Simulation summary

| Crystal | Symmetry | Case | Theory | Remark | Result | measured |
|---|---|---|---|---|---|---|
| silica | Cc, #9 | (010) surface plane, 4.4 Å thick | DFT-PBE | - | conduction band minimum below the vacuum level 2.93 eV | SiO2 (amorphous): electron affinity 0.9 eV (300 K, approximate) |
| wurtzite magnesium selenide | - | (11-20) surface plane, 6.3 Å thick | optB88-vdW | doubtful: it includes the strain energy of another functional's geometry | surface energy per unit area 0.62 J/m² | - |
| S5SeSn3 | Cm, #8 | two-dimensional crystal, number of layers: 2 | HSE06@PBE | - | calculated smallest direct gap 1.783 eV | - |
| Al2GaInN4 | Cm, #8 | neutral Ga(i), pure-element reservoirs, 32-atom supercell | DFT-r2SCAN | - | defect formation enthalpy ΔHf 7.58 eV | - |
| Ac3In | P63/mmc, #194 | Ba(Ac), on 1 of 18 sublattice sites | DFT-r2SCAN | - | substitution energy E_sub 0.09 eV | - |
| TaW2ReSe8 | Pmm2 | Cr substituting for W (site 1 of 2), 1 in 4 | PBE+D3(BJ) | - | electronic DOS in a window of about ±0.4 eV centered on the Fermi energy 0.362 states/eV per atom; degree of spin polarisation around EF -9.80 %; total spin moment ms of the cell 1.101 μ_B; maximum local spin moment 1.011 μ_B | - |
| MgO8Sn6Zn | - | two-dimensional crystal | HSE06@PBE | - | calculated bandgap 3.55 eV | - |
| CdMgO3Zn | Cm, #8 | - | DFT-PBEsol | - | formation enthalpy -1.73 eV/atom | - |
| Br8HfZr | P2, #3 | - | PBE+D3(BJ) | - | mean atomic volume 32.2 A^3/atom | - |
| Cd3MgTe4 | P3m1, #156 | neutral V(Te) (site 2 of 4), pure-element reservoirs, 32-atom supercell | PBE+D3 | doubtful: it includes the strain energy of another functional's geometry | defect formation enthalpy ΔHf 2.57 eV | - |
| PdInSn2 | P-3m1 | (11-20) surface, 6.7 Å film | DFT-PBE | - | electronic DOS in a window of about ±0.2 eV centered on the Fermi energy 0.525 states/eV per atom | - |
| Ag2Cu3Mg3 | C222, #21 | - | DFT (LDA) | - | formation enthalpy -0.07 eV/atom | - |
| cubic Laves phase Cu2Mg | - | neutral Cu(Mg), 24-site supercell, μ_Cu at the Cu-rich limit | PBE+D3(BJ) | doubtful: it includes the strain energy of another functional's geometry | defect formation enthalpy ΔHf 0.70 eV | - |
| silicon-I | - | - | DFT-PBE | - | VRH shear modulus G 62.71 GPa; aggregate Young's modulus Y (VRH) 152.4 GPa; elastic stiffness coefficient c11 153.3 GPa; elastic stiffness coefficient c12 56.86 GPa; elastic stiffness coefficient c44 74.77 GPa; ν (Hill average) 0.215 | shear modulus 63.7 GPa (diamond cubic, 300 K, square root of c44(c11-c12)/2 from single-crystal constants), Young's modulus 160 GPa (298 K), C11 166 GPa (single crystal, 300 K), C12 63.94 GPa (300 K), C44 79.6 GPa (diamond, single crystal, pure), Poisson's ratio 0.28 (cubic) |
| Co5Ge4La4Mn3 | R3m, #160 | - | PET-OMat-S (machine-learned potential) | - | VRH shear modulus G 32.32 GPa; aggregate Young's modulus Y (VRH) 84.94 GPa; largest normal-mode wavenumber at the simulation cell's Brillouin-zone center 291.6 1/cm; LaCo2Ge–LaMn2Ge mixing energy (R-3m endmembers as reference) -20.63 meV atom⁻¹ | - |
| Hf3ZrS5Se3 | Pm | sheet, 2 layers | HSE06@PBE | - | calculated bandgap 1.54 eV | - |
| AlGaN5Sc3 | Cm, #8 | neutral V(N) (next to 1 Al and 5 Sc), pure-element reservoirs, 30-atom supercell | DFT-PBEsol | - | defect formation enthalpy ΔHf 3.80 eV | - |
| TaMo2 | Cmcm | (001) surface, 4.5 Å film | DFT-PBEsol | - | average distance from each atom to its closest neighbor 2.602 Å; slab thickness d between the centres of the outermost atoms 2.216 Å; shortest interatomic distance d_min 2.493 Å | - |
| Ga3InN4 | Cm, #8 | - | DFT (LDA) | - | calculated smallest direct gap 0.927 eV | In0.25Ga0.75N (alloy, wurtzite, P63mc): band gap 2.71 eV (film, spectroscopic ellipsometry) |
| CsF2K | P4/mmm, #123 | - | SCAN | doubtful: it includes the strain energy of another functional's geometry | formation enthalpy -2.85 eV/atom | - |
| BaFe2S3 | Cmcm, #63 | (110) surface plane, 13.5 Å thick | DFT-PBE | doubtful | surface energy per unit area 0.33 J/m² | - |
| BrCl3Li4 | Cmmm, #65 | Te(Br), on 1 of 4 sublattice sites | RPBE | doubtful: it includes the strain energy of another functional's geometry | substitution energy E_sub 3.11 eV | - |
| BaMoS4 | I41/a | - | DFT-r2SCAN | - | formation enthalpy -1.20 eV/atom | - |
| Cd2O8Sn3 | C2/m, #12 | - | SCAN | - | electron band mass 0.23 m₀ | - |
| delafossite CuInO2 | R-3m | (11-20) surface, 6.7 Å film | DFT-r2SCAN | - | E_vac − E_VBM 4.64 eV | - |
| beta-gallium(II) sulfide | - | neutral Ga(i), 32-site supercell, μ_Ga at the Ga-rich limit | r2SCAN+D3(BJ) | doubtful: it includes the strain energy of another functional's geometry | defect formation enthalpy ΔHf 2.13 eV | - |
| InGa2AsSb2 | P3m1 | (11-20) surface, 6.5 Å film | DFT-PBEsol | - | E_vac − E_VBM 4.73 eV | - |
| Pt2SiSn | Pmn21, #31 | - | PET-MAD-S 1.6 (machine-learned potential) | - | mean atomic volume 17.3 A^3/atom | - |
| Ti4VCN4 | Immm | (001) surface, 7.4 Å film | DFT-PBEsol | - | average distance from each atom to its closest neighbor 2.020 Å; slab thickness d between the centres of the outermost atoms 5.873 Å; shortest interatomic distance d_min 1.961 Å | - |
| L10 AuCu | P4/mmm, #123 | (110) surface plane, 12.1 Å thick | DFT-PBEsol | doubtful | electronic DOS in a window of about ±0.2 eV centered on the Fermi energy 0.257 states/eV per atom | - |
| Ge3Sn4 | C2/m, #12 | (001) surface plane, 6.2 Å thick | DFT-PBEsol | - | electron work function 4.07 eV | - |
| ScInAlGaO6 | R3 | - | DFT-PBEsol | - | mass density 5.516 g/cm^3; average distance from each atom to its closest neighbor 1.952 Å; a-axis lattice constant 5.130 Å; unit-cell parameter c 13.97 Å; average nearest-neighbor distance around Ga (CN = 6) 2.010 Å; average nearest-neighbor distance around Al (CN = 6) 1.937 Å | - |